First-principles data

Rh₃PdNa₃S₈ (space group R3̄m) was studied in r²SCAN, where its m*_DOS (electrons) equals 1.2 m0, its effective conduction band density of states (300 K) equals 3.3e+19 cm^-3, its energy separation to the next conduction band equals 0.57 eV, its hole eff. mass equals 1.9 m0, its mdh* equals 7.4 m0 and its effective density of states in the valence band at 300 K equals 5e+20 cm^-3. Ir₃NiSi₂ (space group P4̄m2) was studied in r²SCAN, where its principal component of the electric field gradient at the nickel site equals 0.54 ×10²¹ V/m², its EFG asymmetry (Ni) equals 0.00, its magnitude of CQ(Ni) equals 2.13 MHz, its highest pure quadrupole resonance frequency of nickel equals 1.06 MHz, its principal component of the electric field gradient at the silicon site equals 0.92 ×10²¹ V/m² and its EFG asymmetry (Si) equals 0.76. Within r2SCAN shifted to the HSE06 gap, Cs₂LiLaB₂O₆ (space group Pbcm) is found to have a refractive index at 589 nm for light polarized along a of 1.74, a nb(589 nm) of 1.73 and a n (E ∥ c, λ = 589 nm) of 1.72. NiPt (space group P2/m) was studied in r²SCAN, where its formation energy per atom equals -0.10 eV per atom. Measurements on NiPt (P4/mmm) find a formation enthalpy of -19 kJ/mol (298 K, calorimetry). Within r²SCAN, Pb3Zn3WO6(PO4)2 (space group P321) is found to have a W 5d orbital occupancy per atom of 3.0, a band center ε_5d − E_VBM of occupied W states of -3.99 eV, a P 3p orbital occupancy per atom of 1.0, a band center ε_3p − E_VBM of occupied P states of -5.12 eV, an O 2p orbital occupancy per atom of 5.1 and a band center ε_2p − E_VBM of occupied O states of -2.64 eV. Np₂Cs₂O₇ (space group C2/m) was studied in r2SCAN+U, where its dNN(Np–O) equals 1.82 Å and its dNN(Cs–O) equals 2.94 Å. PdEuTeO₆ (space group P312) was studied in r²SCAN, where its ⟨V_Bader⟩(Eu) equals 17.0 Å^3, its ⟨V_Bader⟩(Pd) equals 11.9 Å^3, its ⟨V_Bader⟩(Te) equals 8.6 Å^3 and its ⟨V_Bader⟩(O) equals 14.0 Å^3. Within HSE06, VPbRbS₄ (space group P2₁/m) is found to have a computed band gap Eg of 2.45 eV. Within r2SCAN shifted to the HSE06 gap, Ag₂NaAsO₄ (space group I4̄2m) is found to have a refractive index for 589 nm light polarised normal to the c axis of 1.96 and a n (E ∥ c, λ = 589 nm) of 1.97. AuAg₂Sr₆ (space group P2₁/c) was studied in r²SCAN, where its principal component of the electric field gradient at the silver site equals -3.45 ×10²¹ V/m² and its EFG asymmetry (Ag) equals 0.97. Within r2SCAN+U, MgFe2O(PO4)2 (space group Pnma) is found to have a ⟨V_Bader⟩(Mg) of 5.6 Å^3, a ⟨V_Bader⟩(Fe) of 7.7 Å^3, a ⟨V_Bader⟩(P) of 2.7 Å^3 and a ⟨V_Bader⟩(O) of 14.7 Å^3. LaZnAlGe2 (space group P3m1) was studied in r²SCAN, where its principal component of the electric field gradient at the lanthanum site equals 1.26 ×10²¹ V/m², its EFG asymmetry (La) equals 0.00, its magnitude of CQ(La) equals 6.27 MHz, its highest pure quadrupole resonance frequency of lanthanum equals 1.34 MHz, its principal component of the electric field gradient at the zinc site equals 2.47 ×10²¹ V/m² and its EFG asymmetry (Zn) equals 0.00. Within r²SCAN, Rh₄MgCu₂S₈ (space group R3̄m) is found to have a bulk modulus of 115 GPa. Within r²SCAN, Zn₆AgNiBa₂ (space group Fm3̄m) is found to have a principal component of the electric field gradient at the barium site of 0.00 ×10²¹ V/m², a principal component of the electric field gradient at the nickel site of 0.00 ×10²¹ V/m², a principal component of the electric field gradient at the silver site of 0.00 ×10²¹ V/m², a principal component of the electric field gradient at the zinc site of -10.9 ×10²¹ V/m², an EFG asymmetry (Zn) of 0.00 and a magnitude of CQ(Zn) of 32.0 MHz. Within r²SCAN, Nb₂HfSi₂ (space group P4/mbm) is found to have a real dielectric function ε1(633 nm) of 4.4 and an absorptive part ε2 of the complex permittivity for 633 nm light of 23. Within r2SCAN+rVV10, C₅H₂Cl₂N₄ (space group P2₁2₁2₁) is found to have a valence-band separation Ev1 − Ev2 of 0.00 eV. Within r²SCAN, Pt₄ZrMg₃ (space group Pmma) is found to have a product of resistivity and electron mean free path along the least favourable axis of 25.2 ×10⁻¹⁶ Ω m². CuRhSrAs₂ (space group I4̄m2) was studied in r²SCAN, where its wavelength at the reflectance minimum equals 480 nm and its dip reflectivity R_dip equals 33 %. Within r²SCAN, Pt₂CaSi₂ (space group I4/mmm) is found to have an ε2 at 0.5 eV excluding the intraband (Drude) term of 41, an ε2 at 0.75 eV excluding the intraband (Drude) term of 35, an ε2 at 1 eV excluding the intraband (Drude) term of 26, an ε2 at 1.25 eV excluding the intraband (Drude) term of 24, an ε2 at 1.5 eV excluding the intraband (Drude) term of 23 and an ε2 at 2 eV excluding the intraband (Drude) term of 17. Within r²SCAN, Zn₃CuPt₁₂ (space group P4/mmm) is found to have a PDOS(EF) of platinum 5d orbitals per eV per atom of Pt of 0.83, a PDOS(EF) of copper 3d orbitals per eV per atom of Cu of 0.27 and a PDOS(EF) of zinc 3d orbitals per eV per atom of Zn of 0.015. Mn₂OF₃ (space group Amm2) was studied in r2SCAN+U, where its product of resistivity and electron mean free path along the least favourable axis equals 330 ×10⁻¹⁶ Ω m² and its transport spin polarization Pt equals 100 %. Within r²SCAN, SnGaAu₃ (space group P2₁/m) is found to have an unscreened Drude ħω_p of 5.93 eV, a lowest unscreened intraband plasma energy over electric-field directions of 4.97 eV, a lowest plasmon excitation energy of 11.67 eV, a LSPR quality factor −ε′/ε″ (λ = 633 nm) of 0.79, a solar absorptance at zero transmittance of 27 % and a VLT (10 nm film) of 22 %. RuFeTaZr (space group P4mm) was studied in r²SCAN, where its product of resistivity and electron mean free path along the least favourable axis equals 14.6 ×10⁻¹⁶ Ω m² and its transport spin polarization Pt equals 34 %. ReCuF₆ (space group P1̄) was studied in r²SCAN, where its magnetic moment per atom equals 0.00 Bohr magnetons per atom.